Calculated properties

Task: estimate the SevenNet-l3i5 (machine-learned potential) result for monoclinic intermetallic Ba₂Au₆Tl₅In in Pm.
Answer: mean atomic volume 27.8 A^3/atom

Task: estimate the DFT-r2SCAN result for trigonal intermetallic Ni₇PtSn₈ in P3̄m1.
Answer: mean atomic volume 17.5 A^3/atom

Q: What does PET-OMat-S (machine-learned potential) give for rhombohedral intermetallic V₅Co₈ in R3̄m?
A: The mean atomic volume is 11.6 A^3/atom.

Task: estimate the DFT-PBEsol result for tetragonal intermetallic Co₂NiAl₃ in P4/mmm.
Answer: mean atomic volume 11.4 A^3/atom

Task: estimate the BLYP+D3(BJ) result for monoclinic Br₄Cl₂CsLiTe in C2.
Answer: mean atomic volume 35.3 A^3/atom

Q: What does DFT-r2SCAN give for wulfenite (MoO₄Pb)?
A: The mean atomic volume is 15.0 A^3/atom.
In experiments on MoO4Pb (I41/a), the volume is 14.88 Å³/atom (diffraction).

Task: estimate the PET-OMat-S (machine-learned potential) result for ScRhGe in Pnma.
Answer: mean atomic volume 16.9 A^3/atom

Task: estimate the MACE-MPA-0 (machine-learned potential) result for trigonal barium bismuth oxide BaBi₂O₆ in P3̄1m.
Answer: mean atomic volume 18.6 A^3/atom